{"compound": "monoclinic Ge2Bi2Te5", "space_group": "Cm", "method": "GGA-PBEsol", "formation energy per atom [eV per atom]": -0.10, "experimental value": "Ge2Bi2Te5 (P-3m1): formation enthalpy = -210 kJ/mol (powder, 298 K, EMF of concentration cells)"}
{"compound": "trigonal palladium niobium sulfide Pd3Nb2S8", "space_group": "P-3m1", "method": "r2SCAN+SOC", "remark": "doubtful: it includes the strain energy of another functional's geometry", "formation energy per atom [eV per atom]": -0.73}
{"compound": "trigonal lithium copper fluoride LiCu2F6", "space_group": "P321", "method": "r²SCAN", "formation energy per atom [eV per atom]": -2.05}
{"compound": "monoclinic nickel niobium selenide NiNb2Se6", "space_group": "C2/m", "method": "rVV10", "formation energy per atom [eV per atom]": -0.63}
{"compound": "Fe3Mn2Ni5", "space_group": "P3m1", "method": "r²SCAN", "remark": "doubtful: it includes the strain energy of another functional's geometry", "formation energy per atom [eV per atom]": 0.20}
{"compound": "tetragonal CuTlSeS", "space_group": "P-4", "method": "WC", "remark": "doubtful: it includes the strain energy of another functional's geometry", "formation energy per atom [eV per atom]": -0.23}
{"compound": "Mn2CuGa", "space_group": "P4/mmm", "method": "MS-B86bl", "remark": "doubtful: it includes the strain energy of another functional's geometry", "formation energy per atom [eV per atom]": -0.09}
{"compound": "monoclinic Ta2Nb2Cr6CoNi", "space_group": "P2/m", "method": "LDA", "remark": "doubtful: it includes the strain energy of another functional's geometry", "formation energy per atom [eV per atom]": -0.08}
{"compound": "Sc5Sb4S", "space_group": "I4/mmm", "method": "LDA", "remark": "doubtful: it includes the strain energy of another functional's geometry", "formation energy per atom [eV per atom]": -1.17}
{"compound": "tetragonal ScTiNi2 intermetallic", "space_group": "P4/mmm", "method": "optB86b-vdW", "remark": "doubtful: it includes the strain energy of another functional's geometry", "formation energy per atom [eV per atom]": -0.46}
{"compound": "orthorhombic CaMg intermetallic", "space_group": "Pnma", "method": "MACE-MPA-0 (machine-learned potential)", "formation energy per atom [eV per atom]": -0.04}
{"compound": "orthorhombic TiRuNi3Al3 intermetallic", "space_group": "Amm2", "method": "WC", "remark": "doubtful: it includes the strain energy of another functional's geometry", "formation energy per atom [eV per atom]": -0.64}
{"compound": "In5GaP4Sb2", "space_group": "Cm", "method": "PET-OMat-S (machine-learned potential)", "formation energy per atom [eV per atom]": -0.16}
{"compound": "MgTi2B6", "space_group": "P6/mmm", "method": "HSE", "remark": "doubtful: it includes the strain energy of another functional's geometry", "formation energy per atom [eV per atom]": -0.76}
{"compound": "monoclinic Ti2Rh2ZnCu intermetallic", "space_group": "C2/m", "method": "MS2", "remark": "doubtful: it includes the strain energy of another functional's geometry", "formation energy per atom [eV per atom]": -0.51}
{"compound": "V5Ru4Ni", "space_group": "P4/mmm", "method": "PET-OMat-S (machine-learned potential)", "formation energy per atom [eV per atom]": -0.19}
{"compound": "tetragonal MgNi5Sn intermetallic", "space_group": "P4/mmm", "method": "PET-OMat-S (machine-learned potential)", "formation energy per atom [eV per atom]": -0.03}
{"compound": "monoclinic Ge7Si5", "space_group": "Pm", "method": "r²SCAN", "formation energy per atom [eV per atom]": 0.01}
{"compound": "monoclinic iridium nickel germanide Ir7NiGe4", "space_group": "C2/m", "method": "optPBE-vdW", "formation energy per atom [eV per atom]": -0.06}
{"compound": "hexagonal BaRu3Cu2 intermetallic", "space_group": "P6/mmm", "method": "TM", "formation energy per atom [eV per atom]": 0.45}
{"compound": "tetragonal Hf4CB", "space_group": "I41md", "method": "GGA-PBEsol", "formation energy per atom [eV per atom]": -0.47}
{"compound": "tetragonal Zr4ZnCd intermetallic", "space_group": "P4/nmm", "method": "PET-MAD-S 1.6 (machine-learned potential)", "formation energy per atom [eV per atom]": -0.17}
{"compound": "trigonal MoW3SSe7", "space_group": "P3m1", "method": "PET-OMAD-S (machine-learned potential)", "remark": "doubtful: it includes the strain energy of another functional's geometry", "formation energy per atom [eV per atom]": -0.66}
{"compound": "Ba2PbS3", "space_group": "P-3m1", "system": "P-3m1 order with 17% unlike pairs", "method": "GGA-PBEsol", "formation energy per atom [eV per atom]": -1.60}
{"compound": "Ca3MgZn2N2Sb2", "space_group": "Pm", "method": "LDA", "remark": "doubtful: it includes the strain energy of another functional's geometry", "formation energy per atom [eV per atom]": -0.76}
{"compound": "Pd3Pt2Fe3", "space_group": "R-3m", "method": "r²SCAN", "remark": "not the ground state", "formation energy per atom [eV per atom]": -0.15}
{"compound": "rhombohedral ZrTeFI", "space_group": "R3m", "system": "55% unlike-species pairs, R3m ordering", "method": "r2SCAN+D3(BJ)-ATM+SOC", "remark": "doubtful: it includes the strain energy of another functional's geometry", "formation energy per atom [eV per atom]": -1.93}
{"compound": "tetragonal Zn2SnSiBi4", "space_group": "I-4", "method": "GGA-PBEsol", "formation energy per atom [eV per atom]": 0.18}
{"compound": "orthorhombic francium silver bromide Fr4AgBr3", "space_group": "Cmmm", "method": "GGA-PBEsol", "formation energy per atom [eV per atom]": -1.28}
{"compound": "orthorhombic Sr3Si2SnGe", "space_group": "Imm2", "method": "GGA-PBEsol", "formation energy per atom [eV per atom]": -0.52}
{"compound": "Sc3Fe2Cu", "space_group": "P4/mmm", "method": "MACE-MPA-0 (machine-learned potential)", "formation energy per atom [eV per atom]": -0.14}
{"compound": "tetragonal RuAgCo2Al4 intermetallic", "space_group": "I4/mmm", "method": "RPA@r2SCAN", "formation energy per atom [eV per atom]": -0.41}